- indium gallium selenide In₃GaSe₄ [P2₁/m, No. 11]: HSE06@PBE computed smallest direct gap 1.033 eV
- CuPt-ordered GaAlAs₂: PBE computed smallest direct gap 0.680 eV
- germanium disulfide (GeS₂) [P4₂/nmc, No. 137], freestanding sheet, 2 layers: HSE06@PBE computed smallest direct gap 2.545 eV
- zircon-type ZrSiO₄, (110) facet, 9.4 Å film: r2SCAN computed smallest direct gap 4.849 eV
- indium(I) iodide (InI), (010) thin film, about 12 Å thick: LDA computed smallest direct gap 1.463 eV
- alpha-aluminum oxide [R-3c, No. 167], (0001) facet, 8.8 Å film: PBEsol+D3(BJ) computed smallest direct gap 4.841 eV [measured: bulk Al2O3 (sapphire, R-3c): band gap = 9.0 eV (300 K)]
- sodium potassium chloride NaKCl₂ [R-3m, No. 166], (11-20) facet, 4.3 Å film: PBE computed smallest direct gap 4.555 eV
- rhombohedral Bi2Se3 [R-3m], sheet, 3 layers: r2SCAN+rVV10 computed smallest direct gap 0.592 eV [measured: Bi2Se3 (tetradymite-type layered, R-3m): optical gap = 0.82 eV (few layers, film, 2 layers, optical absorption)]